Al6P3AsSb2 [P3m1], Hg substituting for Al (site 4 of 6), 1 in 18
functional: HSE06
calculated widest gap near the Fermi level: 0.251 eV
calculated gap between filled and empty levels: 0.000 eV

theta-Al₂O₃, Au atom occupying an Al lattice site (6-fold site), 1-in-12 replacement
functional: HSE06
remark: doubtful
calculated widest gap near the Fermi level: 3.080 eV
measured: undoped Al2O3 (θ, C2/m): band gap = 7.4 eV

In₃AsSSe₂ [Pmn2₁], Sb atom occupying an As lattice site, 1-in-4 replacement
functional: SCAN+rVV10
calculated widest gap near the Fermi level: 0.460 eV
calculated gap between filled and empty levels: 0.460 eV

SrLa₂P₂N₆ [P1̄], neutral P vacancy defect, 33-atom host supercell
functional: CAM-B3LYP
calculated widest gap near the Fermi level: 5.011 eV
calculated gap between filled and empty levels: 5.011 eV
net spin moment of the cell: 1 μB
largest spin moment on one atom: 0.209 μB

stannite Cu₂HgSnSe₄
functional: HSE06
calculated widest gap near the Fermi level: 0.358 eV
calculated gap between filled and empty levels: 0.358 eV
measured: band gap = 0.17 eV (tetragonal)

Mn₂SCl₂ [C2/m], neutral S-on-Cl antisite, 30-atom host supercell
functional: HSE06
calculated widest gap near the Fermi level: 2.139 eV
calculated gap between filled and empty levels: 0.970 eV
net spin moment of the cell: 1 μB
largest spin moment on one atom: 4.547 μB

RbAlS₂ [Ama2], I atom occupying a S lattice site (5-fold site), 1-in-16 replacement
functional: PBEsol
remark: doubtful
calculated widest gap near the Fermi level: 1.391 eV

KTaN₂ [I4̄2d], neutral K vacancy defect, 32-atom host supercell
functional: HSE06
calculated widest gap near the Fermi level: 3.574 eV
calculated gap between filled and empty levels: 0.000 eV
measured: undoped KTaN2 (Pbca): band gap = 2.5 eV (powder, diffuse reflectance)

SiO₂ [R3̄]
functional: r2SCAN0
calculated widest gap near the Fermi level: 8.572 eV
calculated gap between filled and empty levels: 8.572 eV
measured: SiO2 (amorphous, fused silica): band gap = 9.0 eV (298 K)

CdZn₂S₂Se [P6₃mc], neutral Se vacancy defect, 48-atom host supercell
functional: PBEsol0
calculated widest gap near the Fermi level: 2.616 eV
calculated gap between filled and empty levels: 2.616 eV

CsClF₂ [R3̄m], neutral F vacancy defect, 32-atom host supercell
functional: SOGGA11-X
calculated widest gap near the Fermi level: 5.599 eV
calculated gap between filled and empty levels: 5.599 eV
net spin moment of the cell: 1 μB
largest spin moment on one atom: 0.476 μB

Ag₄TiSe₄ [I4̄2m], vanadium atom occupying a Ti lattice site, 1-in-4 replacement
functional: GW (G₀W₀@r2SCAN)
calculated widest gap near the Fermi level: 0.667 eV
calculated gap between filled and empty levels: 0.667 eV

wurtzite-derived Mg₂PN₃
functional: PBEsol+D3(BJ)
calculated widest gap near the Fermi level: 3.640 eV
calculated gap between filled and empty levels: 3.640 eV
measured: band gap = 5.3 eV (powder, N K-edge X-ray emission and absorption spectroscopy)

TiMnRhSn [F4̄3m]
functional: HSE06
remark: doubtful: a missing or small moment may come from starting with too little spin, or none
calculated widest gap near the Fermi level: 0.772 eV
calculated gap between filled and empty levels: 0.772 eV

alpha-Ga2O3 [R-3c], Fe substituting for Ga, 1 in 16
functional: HSE06
calculated widest gap near the Fermi level: 4.124 eV
calculated gap between filled and empty levels: 4.124 eV
net spin moment of the cell: 5 μB
largest spin moment on one atom: 4.137 μB
measured: undoped Ga2O3 (α, corundum, R-3c): band gap = 5.1 eV

Sr2CdO3 [Immm], neutral Sr vacancy, 30-atom cell
functional: PBEsol
calculated widest gap near the Fermi level: 1.911 eV
calculated gap between filled and empty levels: 0.000 eV

Li4Ca2MgSi2N6 [C2/m], As substituting for N (7-fold site), 16.7% As
functional: optB88-vdW
calculated widest gap near the Fermi level: 2.362 eV
calculated gap between filled and empty levels: 2.362 eV

AlVO4 [Pnc2], Br substituting for O (next to 2 Al and 1 V), 1 in 16
functional: HSE06
calculated widest gap near the Fermi level: 2.342 eV
calculated gap between filled and empty levels: 2.342 eV
net spin moment of the cell: 1 μB

Pb₅SnS₆ [C2/m], neutral Pb vacancy defect (site 3 of 3), 36-atom host supercell
functional: HSE06
calculated widest gap near the Fermi level: 0.457 eV

Al2B3P4As [R3m], Si substituting for P (next to 3 B), 1 in 16
functional: HSE06
calculated widest gap near the Fermi level: 1.017 eV
calculated gap between filled and empty levels: 0.000 eV

Sb₂S₂Se [C2/m]
functional: MS1
calculated widest gap near the Fermi level: 1.031 eV
calculated gap between filled and empty levels: 1.031 eV
measured: Sb2S2Se (alloy, Pnma): band gap = 1.42 eV (film, optical transmission)

RuAgF₆ [P3̄1c], Fe atom occupying a Ru lattice site, 1-in-6 replacement
functional: HSE06
calculated widest gap near the Fermi level: 0.986 eV
calculated gap between filled and empty levels: 0.986 eV
net spin moment of the cell: 18 μB
largest spin moment on one atom: 3.378 μB

ZrSn₃S₅Se₃ [P3m1], N atom occupying a S lattice site (site 3 of 5), 1-in-15 replacement
functional: HSE06+D3(BJ)
calculated widest gap near the Fermi level: 1.334 eV
calculated gap between filled and empty levels: 0.000 eV

Mg2SiGeO6 [P1], neutral Mg vacancy (4-fold site), 30-atom cell
functional: HSE06@PBE
calculated widest gap near the Fermi level: 2.423 eV
calculated gap between filled and empty levels: 2.423 eV

Sb₂AsS₂ [C2/m], Ga atom occupying a Sb lattice site (3-fold site), 1-in-12 replacement
functional: HSE06+D3(BJ)
calculated widest gap near the Fermi level: 1.018 eV
calculated gap between filled and empty levels: 1.018 eV

ordered Sn₀.₅GeSi₁.₅N₄ [Imm2], neutral Si vacancy defect (4-fold site), 28-atom host supercell
functional: HSE06
remark: doubtful: the cell, or its vacuum, may be too small for this result
calculated widest gap near the Fermi level: 2.100 eV
calculated gap between filled and empty levels: 1.048 eV

FrRb₂Ag₃Sb₂ [R3̄m], neutral Fr vacancy defect, 32-atom host supercell
functional: HLE17
calculated widest gap near the Fermi level: 1.896 eV
calculated gap between filled and empty levels: 0.000 eV

ordered In₀.₇₅Ga₀.₂₅Se₀.₇₅S₀.₂₅, neutral Se vacancy defect (site 3 of 3) in a sheet, 32-atom host supercell
functional: HISS
calculated widest gap near the Fermi level: 1.931 eV
calculated gap between filled and empty levels: 1.931 eV

HfZrS2Se2 [P21/m], neutral Zr-on-Hf antisite, 24-atom cell
functional: r2SCANh
calculated widest gap near the Fermi level: 1.430 eV
calculated gap between filled and empty levels: 1.430 eV

Ba₃ZrTi₂O₉ [P3̄m1], neutral Zr-on-Ba antisite (site 2 of 2), 30-atom host supercell
functional: HSE06
remark: doubtful: the run may have ended in a false, metastable or unconverged electronic or spin state
calculated widest gap near the Fermi level: 3.135 eV
net spin moment of the cell: 0.500 μB
largest spin moment on one atom: 0.144 μB

wolframite-type InVO₄ [P2/c], P atom occupying an O lattice site (2-fold site), x_P = 12.5%
functional: MN15-L
calculated widest gap near the Fermi level: 1.055 eV
calculated gap between filled and empty levels: 0.244 eV

ScGeTaO₆ [P4₂nm]
functional: HSE12
calculated widest gap near the Fermi level: 4.532 eV
calculated gap between filled and empty levels: 4.532 eV